When a nanosheet of skippenite (Bi$_{2}$Se$_{2}$Te) (R$\bar{3}$m) (number of layers: 2) is calculated with HSE06@PBE, the calculated smallest direct gap is 1.298 eV. In the lab, bulk Bi2Se2Te (alloy, R-3m) shows a band gap of 0.25 eV (ARPES at 10-80 K).